DFT-r2SCAN predicts that VSbO5 (space group Cc, #9) (remark: without LO-TO splitting) has a highest zone-center phonon frequency of 1070 cm⁻¹.
DFT-r2SCAN predicts that Ca4ZnO5 (space group I4, #79) (remark: without LO-TO splitting) has a highest zone-center phonon frequency of 454 cm⁻¹.
r²SCANh predicts that Bi2Si3O9 (space group P63/m, #176) (remark: without LO-TO splitting) has a highest zone-center phonon frequency of 1092 cm⁻¹.
DFT-HSE06 predicts that LiNbO3-type ZnSnO3 (remark: without LO-TO splitting) has a highest zone-center phonon frequency of 716 cm⁻¹.
DFT-r2SCAN predicts that CuSc5S8 (space group F-43m) (remark: without LO-TO splitting) has a highest zone-center phonon frequency of 380 cm⁻¹.
r²SCAN0 gives AgSbSiO5 (space group C2/c, #15) (remark: without LO-TO splitting) a highest zone-center phonon frequency of 1014 cm⁻¹.
DFT-HSE06 predicts that Mo3As2O12 (space group P21/c, #14) (remark: without LO-TO splitting) has a highest zone-center phonon frequency of 1058 cm⁻¹.
DFT-r2SCAN predicts that Pb2TiO4 (space group P42/mbc, #135) (remark: without LO-TO splitting) has a highest zone-center phonon frequency of 656 cm⁻¹.
r²SCANh predicts that Ba2ZnO3 (space group C2/c) (remark: without LO-TO splitting) has a highest zone-center phonon frequency of 620 cm⁻¹.
r²SCAN0 predicts that Sr12Al14O33 (space group I-4, #82) (remark: without LO-TO splitting) has a highest zone-center phonon frequency of 940 cm⁻¹.
DFT-HSE06 predicts that Bi2Te2O7 (space group C2/m) (remark: without LO-TO splitting) has a highest zone-center phonon frequency of 748 cm⁻¹.
r²SCAN+U gives Li4Ni3Sn3Sb2O16 (space group Cm, #8) (remark: without LO-TO splitting) a highest zone-center phonon frequency of 758 cm⁻¹.
r²SCANh predicts that ScPaS4 (space group R-3m, #166) (remark: without LO-TO splitting) has a highest zone-center phonon frequency of 319 cm⁻¹.
DFT-HSE06 predicts that olivine-type Ca2SiSe4 (remark: without LO-TO splitting) has a highest zone-center phonon frequency of 449 cm⁻¹.
r²SCANh gives ZnSn(BO3)2 (space group R-3) (remark: without LO-TO splitting) a highest zone-center phonon frequency of 1258 cm⁻¹.
r²SCAN0 gives double perovskite Ba2ErNbO6 (remark: without LO-TO splitting) a highest zone-center phonon frequency of 844 cm⁻¹.
DFT-HSE06 gives pyrochlore Bi2Sn2O7 (remark: without LO-TO splitting) a highest zone-center phonon frequency of 726 cm⁻¹.
DFT-r2SCAN gives chalcopyrite CuAlTe2 (remark: without LO-TO splitting) a highest zone-center phonon frequency of 320 cm⁻¹.
r²SCANh gives Ba2Ge3O8 (space group C2/m, #12) (remark: without LO-TO splitting) a highest zone-center phonon frequency of 722 cm⁻¹.
DFT-r2SCAN gives Sr3MgTa2O9 (space group P-3m1, #164) (remark: without LO-TO splitting) a highest zone-center phonon frequency of 878 cm⁻¹.
HSE06+D3 predicts that ZrS2 (space group P-3m1, #164) (remark: without LO-TO splitting) has a highest zone-center phonon frequency of 346 cm⁻¹. As measured, it has a highest zone-centre phonon of 335 cm⁻¹ (Raman at room temperature).
DFT-r2SCAN predicts that SrLaMnNbO6 (space group P21, #4) (remark: without LO-TO splitting) has a highest zone-center phonon frequency of 725 cm⁻¹.
r²SCANh gives LiCaAlN2 (space group P21/c) (remark: without LO-TO splitting) a highest zone-center phonon frequency of 716 cm⁻¹.
r²SCAN+U gives LiV3O6 (space group R3, #146) (remark: without LO-TO splitting) a highest zone-center phonon frequency of 702 cm⁻¹.